We ran PBEsol on AlInN5Sc3 [I4mm] (biaxially strained by +1% in the (110) plane) and found that its lattice parameter along the a axis is 3.156 Å, its cell parameter along the c axis is 22.45 Å, its D_calc is 5.149 g/cm3, its mean nearest-neighbor separation is 2.132 Å, its shortest N–X distance (X in the first shell) is 2.034 Å and its longest center-to-vertex distance in the N coordination polyhedron is 2.460 Å.

When Hg2O3Te [Pma2] (under 1 GPa pressure) is calculated with MACE-MPA-0+D3(BJ) (machine-learned potential) (remark: doubtful: it relaxed to a cell whose proportions differ from the given one's by over 8%), the volume per atom is 17.9 Å³ per atom. When Hg2O3Te (Pma2) at ambient pressure is measured, the volume is 19.69 Å³/atom (diffraction).